1. bct indium metal: PET-OMat-S (machine-learned potential) elastic constant C11 55.92 GPa, elastic constant C12 18.28 GPa, elastic constant C13 30.95 GPa, elastic constant C33 48.89 GPa, elastic constant C44 22.05 GPa [lab value: C11 45.35 GPa (bct, single crystal, 300 K), C12 40 GPa (single crystal), C13 41.2 GPa (tetragonal, single crystal), C33 45.15 GPa (tetragonal, single crystal, 300 K, adiabatic), C44 6.6 GPa (tetragonal)]
2. Li3Sb (trilithium antimonide) (P4/mmm): PET-OMat-S (machine-learned potential) V/N 18.3 A^3/atom [lab value: Li3Sb (Fm-3m): volume 17.64 Å³/atom (diffraction)]
3. Ge2N2O (Cmc21), -1.5% uniaxial deformation along [001]: r²SCAN longest center-to-vertex distance in the N coordination polyhedron 1.832 Å, mean ε_trans 0.162 %
4. SnSiO4 (P321): MS2 (remark: doubtful: it includes the strain energy of another functional's geometry) ΔHf -1.98 eV atom⁻¹
5. InAlO3 (Cm), -0.8% (010) biaxial strain: HSE06@PBE calculated lowest direct bandgap 3.817 eV
6. Ga4Sn3Pb (I-42m), pressure: 1 GPa: GGA-PBEsol V/N 22.8 A^3/atom
7. NaLiH2 (P4/mmm): GW (G₀W₀@PBE) calculated band gap Eg 5.78 eV
8. Ni3Sn2Sb2 (C2/m): LAK electronic DOS in a window of about ±0.2 eV centered on the Fermi energy 0.375 states/eV per atom
9. PbSnO2 (P4mm): HSE06@PBE calculated lowest direct bandgap 2.494 eV
10. HfTa2MoC4 (Pmm2): GGA-PBEsol V/N 11.0 A^3/atom
11. zinc-blende aluminium arsenide, +1.5% strain along [111], no Poisson relaxation: GGA-PBEsol mean distance to the closest neighbouring atom 2.469 Å, minimum first-shell coordination distance d_min of As 2.469 Å, longest center-to-vertex distance in the As coordination polyhedron 2.483 Å
12. ZrWTe8 (P422), +3.6% biaxial strain in the (001) plane, other dimensions held: GGA-PBEsol (remark: doubtful) electronic DOS in a window of about ±0.2 eV centered on the Fermi energy 0.337 states/eV per atom